Within HSEsol, LaCu$_2$Ga$_3$ (No. 191) is found to have a calculated band gap E$_g$ of 0.00 eV.
TaTiSi (No. 139) was studied in HISS, where its calculated band gap E$_g$ equals 0.00 eV.
Within HSE06, ordered ScP$_{0.25}$As$_{0.75}$ (No. 65) (+3% uniaxial strain along [010], other dimensions held) is found to have a calculated band gap E$_g$ of 0.00 eV.
MgCd$_2$S$_3$ (No. 156) (-2% biaxial strain in the (0001) plane) was studied in optB88-vdW, where its calculated band gap E$_g$ equals 1.36 eV.
Within HSE06, Sn$_2$PbSiO$_8$ (No. 65) (on the lattice of Sn2GeSiO8) is found to have a calculated band gap E$_g$ of 3.23 eV.
Ca2MgGa3 (R-3m) (on the lattice of Ca2MgAl3) was studied in HSE06, where its calculated band gap E$_g$ equals 0.00 eV.
Within LDA, AgAl$_3$As$_2$Te$_2$ (No. 115) is found to have a calculated band gap E$_g$ of 0.74 eV.
KAuSeS (No. 26) was studied in HSE06, where its calculated band gap E$_g$ equals 1.83 eV.
Within RS-DDH, CsKAuAs (P21/m) (at 2 GPa) is found to have a calculated band gap E$_g$ of 1.61 eV.
Mg2W3O8 (P63mc) was studied in vdW-DF3-opt2 (remark: doubtful: the cells may differ in a second way, such as a distortion that only some of them made, so their differences needn't come from the stated change), where its calculated band gap E$_g$ equals 1.03 eV.
Within r²SCAN, V$_2$Pd$_8$NiRu (No. 12) (+0.8% uniaxial strain along [010]) is found to have a calculated band gap E$_g$ of 0.00 eV.
GaSb (R-3m) was studied in HSE06 (remark: doubtful), where its calculated band gap E$_g$ equals 0.50 eV. In experiments on GaSb (sphalerite, F-43m), the band gap is 0.7 eV.
TiMoPt$_2$Al$_4$ (No. 47) was studied in HSEsol, where its calculated band gap E$_g$ equals 0.00 eV.
Within LDA, In$_5$Ga$_2$P$_5$As$_2$ (No. 160) (-0.75% biaxial strain in the (0001) plane) is found to have a calculated band gap E$_g$ of 0.00 eV.
MgGeN$_2$ (No. 122) was studied in HSE06, where its calculated band gap E$_g$ equals 4.05 eV. In experiments on MgGeN2 (Pna21), the band gap is 4.28 eV (film, optical transmittance).
B20 MnSi (No. 198) was studied in HSE06, where its calculated band gap E$_g$ equals 0.00 eV. In experiments on it, the band gap is 0 eV (a metal, no gap).
Within HSE06, NaCoO$_2$ (No. 129) (remark: not the ground state) is found to have a calculated band gap E$_g$ of 2.71 eV.
ordered AlP$_{0.75}$Sb$_{0.25}$ (No. 160) (+1.2% uniaxial strain along [0001]) was studied in PBEsol, where its calculated band gap E$_g$ equals 0.00 eV.
ordered Ge$_{0.25}$Si$_{0.75}$ (No. 160) (+0.8% biaxial strain in the (0001) plane) was studied in PBE0, where its calculated band gap E$_g$ equals 1.69 eV.
Within N12-SX, Na3HF2 (Immm) (+1.6% uniaxial strain along [001]) is found to have a calculated band gap E$_g$ of 5.88 eV.
Within HSE06, AlAsO$_4$ (No. 63) is found to have a calculated band gap E$_g$ of 5.07 eV.
Within HSE06, Nb$_6$InSn (No. 200) (+2% uniaxial strain along [001], other dimensions held) is found to have a calculated band gap E$_g$ of 0.00 eV.
Na2HgCl4 (Cmmm) was studied in DD-RSH-CAM, where its calculated band gap E$_g$ equals 5.74 eV.
TiPtS$_2$Se$_2$ (No. 164) (at 6 GPa) was studied in HISS, where its calculated band gap E$_g$ equals 0.00 eV.
Within HSE06, CdZn$_2$SSe$_2$ (No. 44) (on the lattice of MgZn2SSe2) is found to have a calculated band gap E$_g$ of 2.26 eV.
Within HSEsol, FeCdSn$_2$SbAs$_3$ (No. 8) (remark: not the ground state) is found to have a calculated band gap E$_g$ of 0.00 eV.
Within B1WC, Cd$_3$PI$_3$ (No. 6) is found to have a calculated band gap E$_g$ of 2.29 eV.
MgNb$_2$Ni$_3$ (No. 123) was studied in HSE06, where its calculated band gap E$_g$ equals 0.00 eV.
Sr$_2$Ni$_4$Si$_3$Ge (No. 38) was studied in HSE03, where its calculated band gap E$_g$ equals 0.00 eV.
Within r²SCAN+D3(BJ), In$_4$PAsSb$_2$ (No. 25) (remark: doubtful: the gap is so narrow that the bands may be crossed or inverted) is found to have a calculated band gap E$_g$ of 0.12 eV.
Within HSE06, Ti$_4$ZnInN$_2$ (No. 187) is found to have a calculated band gap E$_g$ of 0.00 eV.
Within DD-r²SCANH, YSeCl (No. 216) is found to have a calculated band gap E$_g$ of 3.88 eV.